First-principles data

Experimentally, CuO2Sc (3-layer polytype, R-3m) has an optical gap of 3.88 eV (powder, UV-vis absorption spectra). At the TASK level, 2H-CuO₂Sc (P6₃/mmc) shows a calculated bandgap energy of 3.00 eV.